Computed values

The (100) surface of CaRhBi2 (space group P4/nmm) (9.0 Å film) was studied in r²SCAN+SOC (remark: doubtful: it includes the strain energy of another functional's geometry), where its surface energy equals 0.48 J/m2. Within HSE06, a Mg3RhCu2(110) slab (space group P4/mmm) (4.4-Å-thick slab) is found to have a density of states within about 0.2 eV of the Fermi level of 0.433 states/eV per atom. Ta5Nb2Ni6 (space group R-3m) was studied in GGA-PBEsol (remark: without LO-TO splitting), where its highest zone-center phonon frequency equals 338 cm-1. Within LDA, antiperovskite Mn4N (space group Pm-3m) is found to have a density of states within about 0.4 eV of the Fermi level of 1.423 states/eV per atom, a spin polarisation near the Fermi level of 17.30 % and a largest spin moment on one atom of 3.618 μB. Measurements on it find an ordered moment of 0.9 μB (perovskite type, for Mn, Mn(f) site, antiparallel to Mn(e)). Within r²SCAN+SOC, a Hf5CN4(110) slab (space group C2/m) (9.1-Å-thick slab) (remark: doubtful: it includes the strain energy of another functional's geometry) is found to have a surface energy of 2.77 J/m2. Sr2SnO4 (space group Cmce) was studied in HSE06, where its calculated widest gap near the Fermi level equals 4.678 eV and its calculated gap between filled and empty levels equals 4.678 eV. In experiments on it, the optical gap is 4.6 eV (roughly, at an unstated temperature, by optical absorption). Within AM05, a Hf4GeC2Bi(11-20) slab (space group P-6m2) (8.3-Å-thick slab) is found to have a work function of 3.46 eV. Within optPBE-vdW, an IrPTe(001) slab (space group P21/c) (12.1-Å-thick slab) is found to have an ionization energy of 4.98 eV.